Calculated properties

Formula	Space group	Case	expt.	Theory	Remark	Computed band-gap energy [eV]
orthorhombic TiMoCu₂	Imm2	lattice fixed to that of TiMoAl₂	-	vdW-DF-cx	-	0.0
triclinic AlAsS₃Se	P1	-	-	r²SCAN+D3(BJ)	-	1.6
orthorhombic Cu₂SnS₂Se	Imm2	-	-	DFT-HSE06	-	0.7
rhombohedral LiFeSn₂O₆	R3	-	-	DFT-HSE06	not the ground state	3.7
rhombohedral ZnS (zinc monosulfide)	R3m	(0001) biaxial strain, ε = +4.5%	unstrained ZnS (phase not stated): band gap 3.54 eV (298 K)	DFT (LDA)	-	1.4
tetragonal ZrSc₇Sb₄	I4̄2m	-	-	DFT-HSE06	-	0.0
orthorhombic ordered Sn₀.₅Si₀.₅O₂	Cmmm	(010) biaxial strain, ε = +2%	-	DFT-r2SCAN	-	2.5
tetragonal MgTe (magnesium telluride)	P4₂/mnm	-	MgTe (F-43m): band gap 3.6 eV	sX-LDA	-	2.7
trigonal SiP (silicon monophosphide)	P3̄m1	-	SiP (Cmc21): band gap 1.71 eV	OFR2	-	0.6
monoclinic Cd₂HgSeTe₂	Cm	+2.25% [001]/[010] shear strain	-	DFT-PBEsol	doubtful: the gap is so narrow that the bands may be crossed or inverted	0.0
cubic CuSbSn	F4̄3m	-	-	DFT (LDA)	-	0.0
cubic HgInBr	F4̄3m	lattice fixed to that of HgInI	-	B1WC	-	2.2
tetragonal B₂NP	P4̄m2	uniaxial strain ∥ [001]: +2%	-	HSE03	-	1.2
orthorhombic PtNiGeSi	Pmc2₁	-	-	DFT-HSE06	-	0.0
tetragonal Nb₄CN₂	I4̄m2	-	-	HSEsol	-	0.0
orthorhombic Mg₂CdO₃	Pmmm	-	-	r²SCANh	-	2.6
Ag2LaZn3	P6/mmm	-	-	DFT-HSE06	-	0.0
NbAs	I41md	-	band gap 0 eV (a metal, no gap)	N12	-	0.0
orthorhombic Sc₃Zr₃Ru₃CuPt₂	Imm2	-	-	HSE12s	-	0.0
hexagonal TaNiSi	P6̄2m	-	-	HSE12s+SOC	-	0.0
tetragonal HfCuZn₆	P4/mmm	-	-	DFT-HSE06	-	0.0
tetragonal CaS₃ (calcium trisulfide)	P4̄2₁m	-	-	r²SCAN+D3(BJ)	-	1.8
B-ditantalum pentoxide	-	-	Ta2O5 (phase not stated): band gap 4.2 eV (300 K)	PBE0	-	5.5
orthorhombic ScInZnSe₃	Cmcm	-	-	r²SCANh	-	1.9